{"compound": "Mg2AgPdSb2 (magnesium silver palladium antimonide)", "space_group": "P-4m2", "method": "PET-OMAD-S (machine-learned potential)", "bulk modulus [GPa]": 69}
{"compound": "CHfNTi", "space_group": "P3m1", "method": "r2SCAN", "bulk modulus [GPa]": 253}
{"compound": "rocksalt SbSc", "space_group": "Fm-3m", "method": "PET-OMAD-S (machine-learned potential)", "bulk modulus [GPa]": 67, "lab value": "bulk modulus = 58 GPa (powder, synchrotron X-ray diffraction under pressure)"}
{"compound": "K3As (potassium arsenide)", "space_group": "P6_3/mmc", "method": "PBEsol", "bulk modulus [GPa]": 14}
{"compound": "δ-NW", "space_group": "P-6m2", "method": "PBEsol", "bulk modulus [GPa]": 409, "lab value": "bulk modulus = 342 GPa (powder, hydrostatic volume compression)"}
{"compound": "HfV2B6 (hafnium vanadium boride)", "space_group": "R-3m", "method": "PBEsol", "bulk modulus [GPa]": 279}
{"compound": "zincblende AlSb", "method": "PBEsol", "bulk modulus [GPa]": 54, "lab value": "bulk modulus = 59.2 GPa (298 K, adiabatic)"}
{"compound": "ordered Sc0.25Ga0.25Al0.5N", "space_group": "P-42m", "system": "under biaxial strain of +3.6% in the (001) plane", "method": "PBEsol", "bulk modulus [GPa]": 163}
{"compound": "Cd-Au compound CdAu3", "space_group": "Pm-3m", "method": "LDA", "bulk modulus [GPa]": 165}
{"compound": "MoH2 (molybdenum hydride)", "space_group": "I4/mmm", "system": "in the TiH2 lattice", "method": "r2SCAN", "bulk modulus [GPa]": 215}
{"compound": "C", "space_group": "Fd-3m", "system": "at 12 GPa", "method": "PBEsol", "bulk modulus [GPa]": 494, "lab value": "C (diamond, Fd-3m) at ambient pressure: bulk modulus = 443 GPa"}
{"compound": "SrAu2Si2 (strontium gold silicide)", "space_group": "I4/mmm", "method": "PET-OMAD-S (machine-learned potential)", "bulk modulus [GPa]": 93}